With PBEsol+DMFT, we obtain for anti-CdI2-type Ti2O (P-3m1) a largest lasting moment of a d shell in the paramagnet of 0.060 μB and a largest instantaneous moment of a d shell of 1.576 μB.

Calculations on Cu_Mg (next to 3 Ga, 2 Mg and 3 Zn) in Mg10Zn3Ga3 (P-62m, hexagonal) (1 out of 20) with DFT (PBEsol) (remark: doubtful) yield a density of states within about 0.4 eV of the Fermi level of 0.368 states/eV per atom.

Calculations on Co2PtNi4 (Imm2, orthorhombic) with r2SCAN-L yield a net moment of 0.92 μB/atom.

With r2SCAN meta-GGA, we obtain for Au_Co in V3Co (Pm-3n, cubic) (1 out of 8) a lattice constant a of 4.646 Å, a mean distance from the doped site to its 12 nearest neighbours of 2.671 Å and a change in volume per atom of 1.979 %.

With LAK, we obtain for S_Cl (site 2 of 2) in RbCl (R3m, rhombohedral) (7.14% S doping) a calculated widest gap near the Fermi level of 2.564 eV and a calculated gap between filled and empty levels of 1.417 eV. Experimentally, undoped RbCl (Fm-3m) has a band gap of 8.29 eV.

With r2SCAN meta-GGA, we obtain for neutral Cl_i in W6PCl17 (Imm2, orthorhombic) (24-atom simulation cell, with respect to the elemental phases) (remark: doubtful: it includes the strain energy of another functional's geometry) a defect formation energy of 1.42 eV.

Calculations on C15 LaRh2 (Fd-3m) with HISS (remark: doubtful: the average over energy may be far from the value at the Fermi level itself, and can even change the other way) yield a density of states within about 0.4 eV of the Fermi level of 0.390 states/eV per atom.

With DFT (PBEsol), we obtain for the KInGe2O6 (001) surface (C2/c, monoclinic) (t_film = 5.4 Å) an ionization energy of 6.00 eV.

With r2SCAN meta-GGA, we obtain for the (100) surface of MgTl2SiSe4 (I-42m) (4.0 Å film) a calculated smallest direct gap of 1.279 eV.

Calculations on ScIBr (P21/m, monoclinic) with HSE06+D3(BJ) yield a volume of 27.7 Å³/atom.

With vdW-DF-cx, we obtain for HfTa2Rh3Zn6 (Cmm2) a density of states within about 0.4 eV of the Fermi level of 0.506 states/eV per atom.

Calculations on the Ba2Pt (11-20) surface (R-3m, rhombohedral) (t_film = 6.8 Å) with TM yield a density of states within about 0.2 eV of the Fermi level of 0.714 states/eV per atom.

With SCAN+rVV10, we obtain for neutral Ba_i in Ba2S (P4/nmm, tetragonal) (supercell of 24 atoms) a density of states within about 0.4 eV of the Fermi level of 0.723 states/eV per atom.

With mBEEF, we obtain for the MgCd4S5 (100) surface (I-4m2, tetragonal) (t_film = 6.2 Å) a calculated smallest direct gap of 2.422 eV.

Calculations on ZrIn2Ga (I4/mmm) with r2SCAN meta-GGA yield a calculated band gap of 0.00 eV.

With DFT-LDA, we obtain for a neutral In-on-P antisite (site 1 of 7) in In3Ga5P7As (Pmm2) (32-atom cell, from the pure elements) (remark: doubtful: it includes the strain energy of another functional's geometry) a defect formation energy of 2.26 eV.

With DFT (PBEsol), we obtain for the (11-20) surface of BaFeTeO6 (P312) (7.6 Å film) a work function of 6.24 eV.

Calculations on neutral P_As (site 2 of 3) in Ta3Nb5As3P5 (Cm, monoclinic) (supercell of 32 atoms) with DFT (PBEsol) yield a density of states within about 0.4 eV of the Fermi level of 0.226 states/eV per atom.

With DFT (PBEsol), we obtain for the (001) surface of BaIrIn2 (Cmcm) (4.0 Å film) a density of states within about 0.2 eV of the Fermi level of 1.004 states/eV per atom.

With SCAN0, we obtain for CuV2O6 (P-1, triclinic) a largest spin moment on one atom of 0.787 μB. When it is measured, the ordered moment is 0.7 μB (triclinic, for Cu, 0 K, powder neutron diffraction with NMR extrapolation).

Calculations on Mg substituting for Ge (4-fold site) in titanite-type CaGe2O5 (C2/c) (12.5% Mg) with r2SCAN meta-GGA yield a net spin moment of the cell of 2 μB and a largest spin moment on one atom of 0.506 μB.

Calculations on the LaCoGeN (100) surface (P4/nmm, tetragonal) (t_film = 5.7 Å) with r2SCAN meta-GGA yield a density of states within about 0.2 eV of the Fermi level of 0.465 states/eV per atom, a spin polarisation near the Fermi level of -18.48 % and a largest spin moment on one atom of 1.632 μB.

With r2SCAN meta-GGA, we obtain for neutral v_Sn (6-fold site) in MgZnSnO4 (Cm, monoclinic) (supercell of 28 atoms) a calculated widest gap near the Fermi level of 0.835 eV and a calculated gap between filled and empty levels of 0.000 eV.

Calculations on Zr6ZnSb2 (P-62m, hexagonal) with MACE-MPA-0 (machine-learned potential) yield an elastic constant C44 of 67.96 GPa, a Poisson's ratio (Hill average) of 0.288, a longitudinal speed of sound in a polycrystal of 4.803 km/s, a transverse speed of sound in a polycrystal of 2.621 km/s and an elastic Debye temperature of 311.8 K.

With HSE06+D3, we obtain for Y2CI2 (R-3m, rhombohedral) a volume of 27.2 Å³/atom.

Calculations on a neutral Al vacancy (site 2 of 3) in In4GaAl3N8 (Cm) (32-atom cell) with HSE06 hybrid DFT (remark: doubtful: the cell, or its vacuum, may be too small for this result) yield a calculated widest gap near the Fermi level of 1.562 eV, a calculated gap between filled and empty levels of 1.562 eV, a net spin moment of the cell of 1 μB and a largest spin moment on one atom of 0.733 μB.

Calculations on the Mg2SeTe (110) surface (I-42d, tetragonal) (t_film = 8.8 Å) with r2SCAN+D4 yield an electron affinity of 3.02 eV.

Calculations on the TiAl (001) surface (I41/amd, tetragonal) (t_film = 13.1 Å) with DFT-LDA (remark: doubtful: it includes the strain energy of another functional's geometry) yield a surface energy of 1.87 J/m2.

With r2SCAN meta-GGA, we obtain for neutral v_C (site 2 of 2) in Nb2CN (P3m1, trigonal) (supercell of 32 atoms) a mean outward shift of the defect site's first shell of neighbours of 0.077 Å and a largest shift of a host atom of 0.111 Å.

With AM05, we obtain for the (010) surface of Pd2AsTe (P21/c) (9.7 Å film) (remark: doubtful: it includes the strain energy of another functional's geometry) a surface energy of 0.84 J/m2.

With r2SCAN meta-GGA, we obtain for Ta_Sc in Sc2ZrCo3 (P4/mmm, tetragonal) (1 out of 8) (remark: doubtful) a net spin moment of the cell of 7.116 μB.

With HISS, we obtain for an ultrathin sheet of TiMo2S6 (Cm, monoclinic) (2 monolayers) a calculated smallest direct gap of 0.615 eV.